DFT results

r²SCAN run on NbEuK2O4S (P4/nmm) finished: mean atomic volume = 20 Å³ per atom
PBE run on ε-FeSi-type NiSi finished: G = 42.7 GPa, Young's modulus = 119 GPa [experiment: NiSi (Pnma): Young's modulus = 132 GPa (average for polycrystalline thin film)]
r2SCAN+rVV10 run on MgZrI4 (P3m1) finished: mean atomic volume = 32 Å³ per atom
PBE run on Mn2OS (P-4m2) finished: mean atomic volume = 16 Å³ per atom
r2SCAN+rVV10 run on LiO2 (lithium oxide) (R-3m) finished: mean atomic volume = 9 Å³ per atom [experiment: LiO2 (Fm-3m): volume = 8.59 Å³/atom (diffraction)]
r²SCAN run on Y2Rh2B (C2/c), no spin finished: density ρ = 7.26 g/cm³, cohesion energy = 5.70 eV/atom, density of states at the Fermi energy = 0.37 per eV per atom
HSE06 run on Bi2MgHfO6 (bismuth magnesium hafnium oxide) (R3) finished: calculated direct band gap = 4.31 eV
r2SCAN+rVV10 run on PbBe4O5 (P-421m) finished: bulk modulus = 68 GPa
r²SCAN run on Be2NbN3 (Cc) finished: density ρ = 4.40 g/cm³, formation energy with respect to competing phases = 20 meV per atom, cohesion energy = 5.87 eV/atom
r2SCAN+rVV10 run on LaTlO2Cl2 (P4mm) finished: total magnetic moment per atom = 0.0 Bohr magnetons per atom
r²SCAN run on intermetallic MnCoIr2 (P4/mmm) finished: heat of formation = -0.2 eV/atom
r2SCAN+rVV10 run on Rb2Fe3Te4 (Ibam) finished: total magnetic moment per atom = 0.0 Bohr magnetons per atom
r2SCAN+U run on TiMoF6 (titanium molybdenum fluoride) (P21/c) finished: density ρ = 3.90 g/cm³, formation energy with respect to competing phases = 1 meV per atom
HSE06 run on LiZnHB2O5 (P1) finished: heat of formation = -2.1 eV/atom
r2SCAN+rVV10 run on CuNa3SeCl2 (P4/nmm) finished: heat of formation = -1.5 eV/atom
r2SCAN+rVV10 run on PbPdCl6 (lead palladium chloride) (R-3m) finished: total magnetic moment per atom = 0.0 Bohr magnetons per atom